Calculated properties

formula  space group  system  functional  remark  result  experiment
tetragonal MoGeSi  No. 99  -  PBE  doubtful: it includes the strain energy of another functional's geometry  ΔH$_f$ -0.28 eV atom⁻¹  -
trigonal Au$_5$Pd$_3$Sn$_8$  No. 164  (0001) plane strained biaxially by +1.5%  r2SCAN  -  a-axis lattice constant 4.282 Å; c lattice constant 22.25 Å; ρ 10.59 g/cc; mean nearest-neighbour distance 2.779 Å; minimum distance from Au to its nearest neighbors 2.755 Å; longest Au–neighbour distance in the first coordination sphere 2.881 Å  -
tetragonal SrTi$_2$ZrO$_6$  No. 123  at a pressure of 8 GPa  PBEsol  -  volume 11.0 Å³ per atom  -
ZrSi2N4  R3m  +1.2% biaxial strain in the (0001) plane  HSE06@PBE  -  calculated band gap 3.34 eV  -
PbO  -  atomically thin sheet  r2SCAN  -  mean nearest-neighbour distance 2.322 Å; out-of-plane distance between the outermost atoms 2.409 Å; a-axis lattice constant 3.971 Å; avg. NN distance at the Pb site (4 neighbors) 2.322 Å  -
trigonal SnSi$_4$C  No. 156  (0001) plane strained biaxially by -1.6%  MACE-MPA-0 (machine-learned potential)  doubtful: it relaxed to a cell whose proportions differ from the given one's by over 8%  volume 18.2 Å³ per atom  -
tetragonal AuScO$_2$  No. 123  -  LDA  -  mean density of states in a window of roughly ±0.2 eV centred on E$_F$ 0.532 states/eV per atom; average v$_F$ 3.114 10⁵ m/s  -
L10 PtPd  -  (001) plane strained biaxially by +0.75%  EAM (force field)  -  lowest zone-centre optic mode frequency (negative when imaginary) 122.4 cm-1  -
orthorhombic BaAg$_2$TiSe$_4$  No. 23  (001) plane strained biaxially by -2%  PBEsol  -  a-axis lattice constant 6.482 Å; unit-cell edge length b 7.338 Å; c lattice constant 8.583 Å; ρ 5.831 g/cc; mean nearest-neighbour distance 2.541 Å; minimum distance from Se to its nearest neighbors 2.394 Å  -
cubic LiGa$_3$  No. 221  lattice fixed to that of LuGa$_3$  MACE-MPA-0 (machine-learned potential)  -  bulk modulus B$_0$ 27 GPa  -
tetragonal NaLaRu$_2$O$_6$  No. 121  (001) plane strained biaxially by +1.6%  SevenNet-0 (machine-learned potential)  -  energy difference ΔE with respect to the unstrained lattice 2.939 meV per atom; avg. in-plane stress (+ = tension) 2.379 GPa  -
wurtzite GaN  -  -  PBE+D3  -  volume 11.7 Å³ per atom  volume = 11.52 Å³/atom (diffraction)
monoclinic KRuHf$_2$O$_6$  No. 12  -  r2SCAN  -  largest atomic spin magnetic moment 0.636 Bohr magnetons  -
trigonal ordered VSSe$_{0.5}$Te$_{0.5}$  No. 156  -  PBE+D3(BJ)  -  ρ 5.397 g/cc; mean nearest-neighbour distance 2.419 Å; a-axis lattice constant 3.294 Å; c lattice constant 12.20 Å; avg. NN distance at the V site (6 neighbors) 2.464 Å  -
hexagonal FeCo$_2$  No. 187  at a pressure of 8 GPa  EAM (force field)  -  volume 10.7 Å³ per atom  -
Bh CoPt  P-6m2  -  SevenNet-l3i5 (machine-learned potential)  without LO-TO splitting  ω$_{max}$(Γ) 239 cm-1  -
monoclinic Ru$_3$AuAlB$_7$  No. 6  (001) plane strained biaxially by -1%  PET-MAD-S 1.6 (machine-learned potential)  -  volume 10.4 Å³ per atom  -
rhombohedral Li$_2$SnMoO$_6$  No. 148  -  LDA  -  volume 10.2 Å³ per atom  -
monoclinic LuNbO$_4$  No. 4  -  PBE  doubtful  hole effective mass (harmonic mean over directions) 2.048 m₀  -
Ga3Al3As5Sb  Cm  +2% biaxial strain in the (001) plane, other dimensions held  r2SCAN  -  hole effective mass (harmonic mean over directions) 0.171 m₀; energy difference ΔE with respect to the unstrained lattice 9.831 meV per atom; avg. in-plane stress (+ = tension) 3.219 GPa  -
TiInO3  R3c  -  SevenNet-l3i5 (machine-learned potential)  -  volume 12.0 Å³ per atom  -
tetragonal PbHg$_3$SeTe$_3$  No. 123  -  PBE  doubtful  mean density of states in a window of roughly ±0.2 eV centred on E$_F$ 0.459 states/eV per atom  -
orthorhombic VO$_2$  No. 62  -  PBE  -  magnetization M 0.33 μ_B/atom  -
LuGa2AlO6  R3  -  r2SCAN  -  calculated band gap 3.88 eV  -
tetragonal ordered Hf$_{0.25}$Zr$_{0.75}$Se$_2$  No. 115  at a pressure of 2 GPa  LDA  -  a-axis lattice constant 4.520 Å; c lattice constant 13.02 Å; ρ 6.766 g/cc; mean nearest-neighbour distance 2.636 Å; minimum distance from Hf to its nearest neighbors 2.628 Å; longest Hf–neighbour distance in the first coordination sphere 2.946 Å  -
rhombohedral K$_2$ReCl$_3$Br$_3$  No. 160  shear strain of +1.5% between the [0001] and [1$\bar{1}$00] directions  PBEsol  -  calculated band gap 0.83 eV  -
orthorhombic HfGeO$_4$  No. 65  -  PBEsol  -  lowest zone-centre optic mode frequency (negative when imaginary) 132.1 cm-1; ⟨ε$_∞$⟩ 4.686; direction-averaged n(0) 2.165  -
cubic Fe  No. 225  -  LDA  -  mean density of states in a window of roughly ±0.2 eV centred on E$_F$ 1.559 states/eV per atom; average v$_F$ 3.877 10⁵ m/s; G$_{VRH}$ 206.8 GPa; VRH-averaged elastic modulus E 517.7 GPa; elastic constant C$_{11}$ 514.6 GPa; elastic constant C$_{12}$ 263.8 GPa  Fe (Im-3m): shear modulus = 81 GPa (industrial pure iron); Fe (α, Im-3m): Young's modulus = 200 GPa
rutile MnF$_2$  No. 136  -  PBE+U  not the ground state  calculated band gap 2.42 eV  band gap = 9.0 eV (rutile)
orthorhombic LaCoO$_2$S  No. 25  -  LDA+U  -  mean density of states in a window of roughly ±0.2 eV centred on E$_F$ 0.244 states/eV per atom; spin polarization ratio near the Fermi energy 46.39 %; largest atomic spin magnetic moment 1.917 Bohr magnetons  -
L12 Cu$_3$Al  No. 221  -  r2SCAN  -  mean density of states in a window of roughly ±0.2 eV centred on E$_F$ 0.285 states/eV per atom; average v$_F$ 11.26 10⁵ m/s  -
monoclinic BiSbSeTe$_2$  No. 8  -  PET-OMat-S+D3(BJ) (machine-learned potential)  -  bulk modulus B$_0$ 37 GPa  -